formula; symmetry; case; experiment; functional; remark; result
indium gallium aluminum oxide In2GaAlO6; Cm; under biaxial strain of -3.6% in the (100) plane; -; DFT-r2SCAN; -; theoretical band gap 2.46 eV
macedonite (O3PbTi); -; (001)-plane biaxial strain: +1.6%, cell clamped out of plane; -; revTPSS; -; "energy relative to the unstrained cell 6.207 meV/atom; mean in-plane stress, positive in tension 5.753 GPa"
ZrSiO4; P2; on the lattice of TiSiO4; -; DFT-PBEsol; -; theoretical smallest direct gap 4.901 eV
ordered Bi2Se0.5S0.5; Pc; -; -; MACE-MPA-0 (machine-learned potential); "doubtful: it relaxed to a cell whose proportions differ from the given one's by over 8%; without LO-TO splitting"; highest zone-center phonon 237 cm⁻¹
SrTl intermetallic; Pm-3m; under biaxial strain of +2.4% in the (001) plane; -; MACE-MPA-0 (machine-learned potential); without LO-TO splitting; highest zone-center phonon 78 cm⁻¹
IrAl2 intermetallic; P4/mmm; -; -; DFT-r2SCAN; -; volume 16.9 Å³ per atom
BiSbSe3; -; isolated sheet; -; PBE0@PBE; -; theoretical smallest direct gap 2.055 eV
nickel silicide NiSi; F-43m; -; NiSi (Pnma): volume = 12.09 Å³/atom (diffraction); BLYP; -; volume 17.9 Å³ per atom
cobalt platinum germanide CoPt3Ge4; Pm; under biaxial strain of +2.25% in the (001) plane; -; DFT-PBE; doubtful: the average over energy may be far from the value at the Fermi level itself, and can even change the other way; density of states within about 0.2 eV of the Fermi level 0.368 states/eV per atom
ZrO2; Ccce; on the lattice of TiO2; -; DFT-PBEsol; -; highest zone-centre vibration of the computed cell 832.8 cm⁻¹
CeLaTa2S2; P4mm; -; -; DFT-PBE; -; formation energy -0.75 eV per atom
ordered Zr0.25Ti0.75Si2; C222; uniaxial strain ε = +2% along [100]; -; DFT-PBEsol; -; "density of states within about 0.4 eV of the Fermi level 0.350 states/eV per atom; energy relative to the unstrained cell 5.146 meV/atom; uniaxial stress, positive in tension 5.913 GPa"
Bi2Sb2Se3Te3; Pm; under biaxial strain of -1.5% in the (001) plane; -; DFT-HSE06; -; theoretical smallest direct gap 0.523 eV
Ba2NiTeO6; R-3m; -; -; PBE+U; -; magnetic moment 0.00 μB per atom
2H-CSi; -; -3% [1-100] uniaxial strain, lateral dimensions fixed; unstrained CSi (4H, P63mc): static permittivity = 9.7 (300 K); DFT-PBE; -; static dielectric constant 10.4
KPb2PCl2; P-6m2; at 2 GPa; -; DFT-PBE; -; theoretical smallest direct gap 0.635 eV
ordered Ga0.4Al0.6; Immm; -; -; DFT-PBEsol; -; volume 16.6 Å³ per atom
rock-salt CdS; Fm-3m; -; CdS (P63mc): bulk modulus = 60.7 GPa; DFT (LDA); -; bulk modulus 92 GPa
GeS2Sb2Te2; R3m; -; -; DFT (LDA); -; formation energy -0.11 eV per atom
As2SeTe2; R-3m; -; -; PBE+D3; doubtful: the gap is so narrow that the bands may be inverted; hole mass (harmonic mean over directions) 0.093 m_e
C5GeSi4Sn2; Pm; -; -; DFT-PBE; -; "lattice constant a 5.907 Å; lattice constant b 3.327 Å; lattice constant c 8.467 Å; density 4.815 g/cm³; mean distance to the nearest neighbour 1.975 Å; β of the conventional cell 91.09 °"
Ga4S2SeTe; -; isolated sheet; -; PBEsol+D3(BJ); doubtful; electron affinity 3.88 eV
CdAg2Sn intermetallic; Fm-3m; with the lattice vectors of ZnAg2Sn; -; DFT-PBEsol; -; "mean distance to the nearest neighbour 2.873 Å; mean distance from the Cd site to its 8 nearest neighbours 2.873 Å"
ScTaNb2Mn2 intermetallic; Imm2; under biaxial strain of -2% in the (001) plane; -; DFT-PBEsol; -; "density of states within about 0.2 eV of the Fermi level 0.695 states/eV per atom; energy relative to the unstrained cell 8.300 meV/atom; mean in-plane stress, positive in tension -4.130 GPa"
titanium tantalum aluminum carbide Ti3Ta3Al2C4; P3m1; -; -; DFT-r2SCAN; -; density of states within about 0.4 eV of the Fermi level 0.342 states/eV per atom
hafnium titanium niobium nitride HfTiNb2N4; P2/m; under biaxial strain of -1.5% in the (001) plane; -; DFT-r2SCAN; -; theoretical band gap 0.00 eV
Br6Cs2GeHg; P4/mmm; under biaxial strain of -2% in the (001) plane; -; DFT (LDA); -; density of states within about 0.4 eV of the Fermi level 0.074 states/eV per atom
CHf3N3W; P4mm; -; -; DFT-r2SCAN; -; "density 14.08 g/cm³; mean distance to the nearest neighbour 2.181 Å; lattice constant a 3.182 Å; lattice constant c 9.012 Å; mean distance from the W site to its 6 nearest neighbours 2.260 Å"
sodium chromium oxide NaCrO2; C2/m; under biaxial strain of +3% in the (001) plane; -; DFT-PBEsol; -; "lattice constant a 5.197 Å; lattice constant b 3.070 Å; lattice constant c 5.512 Å; density 4.265 g/cm³; mean distance to the nearest neighbour 2.105 Å; shortest distance from Na to its first shell of neighbours 2.355 Å"
TeO2; P43212; -; volume = 14.66 Å³/atom (diffraction); PET-OMat-S (machine-learned potential); -; volume 15.8 Å³ per atom
AuTl3 intermetallic; Pm-3n; -; -; DFT-PBE; -; formation energy 0.06 eV per atom
ordered Ge0.9Si0.1; R3m; under biaxial strain of -0.5% in the (0001) plane; -; DFT-r2SCAN; -; "energy relative to the unstrained cell 0.683 meV/atom; mean in-plane stress, positive in tension -0.968 GPa"